{"formula": "olivine manganese orthogermanate", "xc": "r²SCAN+U", "largest local moment [μ_B]": 4.26, "saturation magnetisation μ_0M_s [T]": 0.00, "FM stabilisation energy against the most favourable competing order [meV per magnetic atom]": -21}
{"formula": "Cu2CdGeTeSe3", "sg": "Cm", "xc": "DFT (r2SCAN)", "cell volume per atom [Å³/atom]": 24.4}
{"formula": "NiSi3P4", "sg": "I-42m", "xc": "DFT (r2SCAN)", "aa component of the lattice thermal conductivity tensor at 300 K (BTE with r2SCAN force constants) [W/m·K]": 48.62, "b-axis κ_l at T = 300 K obtained by solving the BTE with the r²SCAN functional [W/m·K]": 48.62, "c-axis lattice thermal conductivity at 300 K from the Boltzmann transport equation with r2SCAN [W/m·K]": 41.94, "phonon mean-free-path at a normalised accumulated thermal conductivity of 0.5 at 300 K (Peierls–Boltzmann equation, r²SCAN) [nm]": 228.2, "isotopically pure average lattice thermal conductivity at 300 K (r2SCAN, BTE) [W/m·K]": 48.30, "four-phonon contribution to the total scattering rate of heat-carrying phonons at 300 K (BTE, r2SCAN) [%]": 4.5, "measured": "thermal conductivity = 10 W/(m K) (polycrystal, 300 K, PPMS thermal transport option)"}
{"formula": "MgCoNi", "sg": "Amm2", "xc": "phonons alone in PBEsol, with the spins held in order, at 300 K", "phonon-limited electron mean free path at 300 K [nm]": 17.7, "intrinsic (phonon-limited) resistivity ρ at 300 K [μΩ-cm]": 13.11}
{"formula": "BaCe(PO4)2", "sg": "C2/m", "xc": "r²SCAN+rVV10", "E_f [eV per atom]": -3.06}
{"formula": "orthorhombic YF3", "sg": "Pnma", "case": "temperature: 300", "xc": "hybrid DFT (HSE06)", "lattice thermal conductivity along the c axis at 300 K (BTE, HSE06) [W/m·K]": 2.86}
{"formula": "Ca3(BO3)P", "sg": "P63/mmc", "case": "(0001) surface", "xc": "r²SCAN+rVV10", "remark": "may be polar", "surface energy [J m⁻²]": 1.29}
{"formula": "SrLa2Bi2Mg3O12", "sg": "P1", "xc": "r²SCANh", "E_f [eV per atom]": -2.47}
{"formula": "gadolinium zirconate", "sg": "Fd-3m", "xc": "DFT (r2SCAN)", "largest local moment [μ_B]": 6.86, "saturation magnetisation μ_0M_s [T]": 0.00, "FM stabilisation energy against the most favourable competing order [meV per magnetic atom]": -2}
{"formula": "Sr2Pd3In", "sg": "R-3m", "case": "(10-11) surface plane", "xc": "DFT (r2SCAN)", "vacuum work function [eV]": 2.58}
{"formula": "ScZrNi2Sn2", "sg": "R3m", "xc": "DFT (r2SCAN)", "ρ_calc [g/cm3]": 7.09, "formation energy with respect to competing phases [meV/atom]": 9, "cohesive energy E_c [eV per atom]": 4.95, "electronic DOS g(E_F) [per eV per atom]": 0.59}
{"formula": "Y2CrO6", "sg": "I-42m", "xc": "r²SCAN+U", "static dielectric constant κ": 12.5}
{"formula": "MnIrO4", "sg": "Cmmm", "xc": "r²SCAN, with independent particles", "extinction coefficient k of the film at 365 nm": 1.43, "film RI at 365 nm": 1.79}
{"formula": "barite-type lead chromate", "xc": "r²SCAN+rVV10", "net magnetization [Bohr magnetons per atom]": 0.00}
{"formula": "zinc-blende Ge0.5Si0.5", "xc": "r²SCANh", "cell volume per atom [Å³/atom]": 21.2}
{"formula": "Sc3AgS", "sg": "Pnma", "case": "(111) surface", "xc": "DFT (r2SCAN)", "vacuum work function [eV]": 3.09}